Calculations on cristobalite-type AlPO<sub>4</sub> (space group I-4) (-3% biaxial strain in the (001) plane, other dimensions held) with HSE06 yield a calculated bandgap of 7.76 eV. As measured, unstrained AlPO4 (phase not stated) has an optical gap of 8.1 eV.
With HSE06, we obtain for Hg<sub>3</sub>BiClI<sub>2</sub> (space group Pm) a formation enthalpy of -0.37 eV atom⁻¹.
With HSE06, we obtain for BaSrIn (space group F-43m) a V/N of 48.2 Å3/atom.
Calculations on CaIrB (space group P-6m2) with LDA yield a formation enthalpy of -0.59 eV atom⁻¹.
With r2SCAN, we obtain for rhombohedral LaAlO<sub>3</sub> (space group R-3c) (+1.6% biaxial strain in the (10-10) plane) a calculated direct band gap of 4.288 eV. In experiments on unstrained LaAlO3 (R-3c), the band gap is 5.6 eV (single crystal, optical measurement).
With PBEsol, we obtain for hexagonal GaN a Θ<sub>D</sub> (elastic) of 618.9 K. Measurements on it find a Debye temperature of 600 K (298 K).
With r2SCAN, we obtain for AlBP<sub>2</sub> (space group P-4m2) (-1% uniaxial strain along [110]) an average transverse strain of 0.276 %.
Calculations on Ga<sub>2</sub>AlB<sub>2</sub>P<sub>5</sub> (space group Cm) with HSE06 yield a calculated bandgap of 1.15 eV.
With r2SCAN+rVV10, we obtain for RbCrF<sub>6</sub> (space group R-3) a formation enthalpy of -2.74 eV atom⁻¹.
Calculations on ordered Mg<sub>0.5</sub>Hg<sub>0.5</sub>GeAs<sub>2</sub> (space group I-4) (+2.4% uniaxial strain along [001]) with r2SCAN yield a V/N of 25.2 Å3/atom.
Calculations on BaCdBiF (space group P4/nmm) with WC (remark: doubtful: the gap is so narrow that the bands may be crossed or inverted) yield a calculated direct band gap of 0.124 eV.
With PBEsol, we obtain for Si<sub>2</sub>Ge<sub>3</sub>C (space group Imm2) (at 5 GPa) a lowest zone-centre optic mode frequency (negative when imaginary) of 77.41 cm-1.